Simulation summary

Crystal; Space group; System; Functional; Cell volume per atom [A^3/atom]; experiment
Ag2Hf2O5; P4/mmm; -; GGA-PBE; 14.7; -
ZrNb5CN5; P4mm; +1.6% strain applied along the [001] axis; GGA-PBEsol; 10.9; -
Fe2PtNi; Pmmm; +1.2% strain applied along the [010] axis; SevenNet-0 (machine-learned potential); 12.4; -
monoclinic CsHSO4; -; -0.5% biaxial strain parallel to (100); GGA-PBE; 17.5; unstrained CsHSO4 (P21/c): volume = 16.31 Å³/atom (diffraction)
AgSn2; P6/mmm; -; GGA-PBE; 24.9; -
In2NP; P3m1; +1.6% biaxial strain parallel to (10-10); PET-OMat-S (machine-learned potential); 21.4; -
IrAgCd4Al2; R3m; -; GGA-PBEsol; 19.3; -
orthorhombic Ni2Ge; -; -0.75% biaxial strain parallel to (010); GGA-PBE; 11.9; -